{"formula": "NbTaW₂Si₂", "sg": "No. 42", "xc": "PET-OMat-S (machine-learned potential)", "remark": "without LO-TO splitting", "highest phonon wavenumber at q = 0 (without LO–TO splitting) [cm⁻¹]": 449}
{"formula": "SrZnC₂O₆", "sg": "No. 148", "case": "+1.5% biaxial strain in the (10-10) plane, other dimensions held", "xc": "r2SCAN", "remark": "without LO-TO splitting", "highest phonon wavenumber at q = 0 (without LO–TO splitting) [cm⁻¹]": 1408}
{"formula": "CoNi₃Ga₄Ge₄", "sg": "No. 121", "case": "-2.4% uniaxial strain along [110]", "xc": "PET-OMat-S (machine-learned potential)", "remark": "without LO-TO splitting", "highest phonon wavenumber at q = 0 (without LO–TO splitting) [cm⁻¹]": 259}
{"formula": "Zr4Mo4Al3Ga", "sg": "Amm2", "case": "+1.2% biaxial strain in the (001) plane", "xc": "PBEsol", "remark": "without LO-TO splitting", "highest phonon wavenumber at q = 0 (without LO–TO splitting) [cm⁻¹]": 357}
{"formula": "CSi₃", "sg": "No. 8", "xc": "PBEsol", "remark": "without LO-TO splitting", "highest phonon wavenumber at q = 0 (without LO–TO splitting) [cm⁻¹]": 742}
{"formula": "CsCl₂", "sg": "No. 139", "case": "-1.5% uniaxial strain along [100], other dimensions held", "xc": "r2SCAN", "remark": "without LO-TO splitting", "highest phonon wavenumber at q = 0 (without LO–TO splitting) [cm⁻¹]": 339}
{"formula": "AlGa₂As₂Sb", "sg": "No. 156", "xc": "PBEsol", "remark": "without LO-TO splitting", "highest phonon wavenumber at q = 0 (without LO–TO splitting) [cm⁻¹]": 361}
{"formula": "VZn₃", "sg": "No. 63", "xc": "SevenNet-0 (machine-learned potential)", "remark": "without LO-TO splitting", "highest phonon wavenumber at q = 0 (without LO–TO splitting) [cm⁻¹]": 204}
{"formula": "BaSi₂", "sg": "No. 191", "case": "+1% uniaxial strain along [11-20]", "xc": "r2SCAN", "remark": "without LO-TO splitting", "highest phonon wavenumber at q = 0 (without LO–TO splitting) [cm⁻¹]": 426, "experimental value": "BaSi2 (orthorhombic, Pnma): highest zone-centre phonon 486 cm⁻¹ (film, Raman microscopy)"}
{"formula": "Ca₂MnO₃", "sg": "No. 71", "xc": "PBEsol", "remark": "without LO-TO splitting", "highest phonon wavenumber at q = 0 (without LO–TO splitting) [cm⁻¹]": 661}
{"formula": "LaGeN₂F", "sg": "No. 63", "xc": "HSE06", "remark": "without LO-TO splitting", "highest phonon wavenumber at q = 0 (without LO–TO splitting) [cm⁻¹]": 992}
{"formula": "InGa₆P₇", "sg": "No. 160", "case": "+2% biaxial strain in the (0001) plane, other dimensions held", "xc": "r2SCAN", "remark": "without LO-TO splitting", "highest phonon wavenumber at q = 0 (without LO–TO splitting) [cm⁻¹]": 380}